Compound; Space group; Case; Functional; Remark; Result; lab value
Zr-Zn-Pb compound Zr5ZnPb3; P63/mcm; -; r²SCAN; -; bulk modulus 108 GPa; -
Nb-Fe-Sn compound NbFeSn; P-62m; -; r²SCAN; -; volume 16.7 Å³ per atom; -
Ho-Ir-Sn compound HoIrSn; P-62m; -; r²SCAN; -; energy of formation -0.94 eV per atom; -
ordered HgSe0.25S0.75; Pmn21; -; r2SCAN+rVV10; -; "shear modulus 13 GPa; Young's modulus 35 GPa"; -
copper scandium indium oxide Cu2ScInO4; P2/m; -; HSE; -; net moment 0.00 μB per atom; -
Y-Ni compound Y6Ni23; R3m; -; r²SCAN; the magnetic order is undecided; net moment 0.23 μB per atom; -
Yb2Hf3O8; P-1; (10-2) surface; r²SCAN; -; work function 2.81 eV; -
bismuth monotelluride; Fm-3m; -; r2SCAN+rVV10; -; volume 33.2 Å³ per atom; volume = 33.85 Å³/atom (diffraction)
Pb3CdRu4O14; R-3m; -; r2SCAN+U; -; "density 8.45 g/cm³; energy above competing phases -6 meV/atom; states at Fermi level 0.04 per eV per atom"; -
strontium calcium tin selenide Sr6Ca3Sn7Se16; Pm-3n; (310) face; r2SCAN+rVV10; -; surface energy 0.53 J/m²; -
Hf4OsIrPd2Sn2AsTe; R3m; -; r²SCAN; -; bulk modulus 150 GPa; -
β-Ta3Ge; -; -; r²SCAN; -; mean energy of a set of vacancies 2.45 eV; -
pyrochlore thulium digermanate; -; -; r²SCAN; -; bulk modulus 227 GPa; -
Al2GeC; P63/mmc; (10-10) surface; r²SCAN; -; surface energy 1.23 J/m²; -
lutetium scandium hafnium nitride Lu7ScHf6N14; R-3; -; r²SCAN; -; bulk modulus 229 GPa; -
magnesium molybdenum nitride MgMoN2; P-6m2; -; r²SCAN; -; "shear modulus 197 GPa; Young's modulus 473 GPa"; -